Calculated properties

## RbBrF6 [R-3m]
r2SCAN results
calculated band gap Eg: 4.2 eV

## CaMgSi (calcium magnesium silicide) [F4̄3m]
PBEsol results
calculated band gap Eg: 0.6 eV
experiment: CaMgSi (Pnma): band gap = 0.26 eV (photoemission)